We ran GAM on the (110) surface of Nb2RuTe4 (space group C2/m) (10.6 Å film) (remark: doubtful: it includes the strain energy of another functional's geometry) and found that its surface energy is 0.3 J m⁻². When the (100) facet of ordered Mg0.2Cd0.8Se (space group I-4) (14.4 Å thick film) is calculated with HISS, the theoretical bandgap is 1.8 eV. We ran r²SCAN on neutral Co_Zn in MnRhCoZn (space group F-43m) (32-atom cell, chemical potentials of the pure elements) and found that its E_form is 0.2 eV. When the (110) facet of Mg2Sc2Cu (space group I4/mmm) (6.9 Å thick film) is calculated with PBEsol, the work function φ is 3.4 eV. We ran HSE12 on ordered Sn0.25Ge0.75Se0.25Te0.75 (space group Pm) and found that its theoretical largest energy gap near the Fermi level is 0.704 eV and its theoretical HOMO-LUMO energy gap ΔE_HL is 0.704 eV. We ran TASK on CaMgSi2P4 (space group I-4) and found that its directionally averaged hole effective mass (harmonic mean) is 0.580 m_0. When Sb_As (site 2 of 2) in Y8GeAs4S3 (space group R-3m) (sublattice concentration 1/8) is calculated with LDA (remark: doubtful: it includes the strain energy of another functional's geometry), the substitution energy E_sub is 1.2 eV. We ran PET-OMAD-S (machine-learned potential) on AuHgS (space group C2/m) and found that its volume is 24 Å³ per atom. We ran r2SCAN+rVV10 on the (11-20) facet of CoNi2Cu (space group R-3m) (3.7 Å thick film) and found that its surface energy is 2.6 J m⁻². When Ru_Ir in IrGaAl4 (space group Fddd) (sublattice concentration 1/4) is calculated with PBEsol+DMFT, the largest long-lived d-shell local moment in the paramagnetic state is 0.064 μ_B and the highest instantaneous on-site magnetic moment of the d electrons is 1.318 μ_B. When a (110) slab of FeCoAl2 (thickness ≈ 8 Å) is calculated with PBEsol, the DOS near E_F (about ±0.2 eV) is 1.058 states/eV per atom, the spin polarisation of the electronic states near the Fermi level is -47.58 % and the largest on-site spin moment is 2.061 μ_B. Experimentally, GeS2 (P42/nmc) has a = 3.469, c = 10.975 Å (powder, Rietveld refinement). We ran HSE06+D3 on GeS2 (space group P42/nmc) and found that its cell length a is 3.471 Å and its c is 11.46 Å.